First-principles data

Compound	Symmetry	System	experimental value	Theory	Remark	Result
trigonal Mg4GeSiO8	P3m1	-	-	r2SCAN meta-GGA	-	volume 11 A^3/atom
Laves phase KBi2	-	-	-	DFT-LDA	-	volume 34 A^3/atom
tetragonal Sc2GaAlN4	P4/mmm	-	-	DFT (PBEsol)	-	bulk modulus K 217 GPa
BaSrTi2O6	Fm-3m	-4.5% uniaxial strain along [111]	-	PET-OMat-S (machine-learned potential)	-	volume 12 A^3/atom
trigonal In2AlP2As	P3m1	-3% biaxial strain parallel to (0001)	-	AM05	-	reciprocal of the direction-averaged inverse hole effective mass 0.163 m_e
orthorhombic TiWAs2	Imm2	+1% equibiaxial strain in (010), other strain components zero	-	optB88-vdW	without LO-TO splitting	highest optical phonon frequency at Γ 302 cm⁻¹
tetragonal MgSnO2	P4/nmm	-	-	HSE06@PBE	-	calculated electronic band gap 2.8 eV
galena (PbS)	Fm-3m	-	volume = 25.91 Å³/atom (150 K, diffraction)	rev-vdW-DF2	-	volume 26 A^3/atom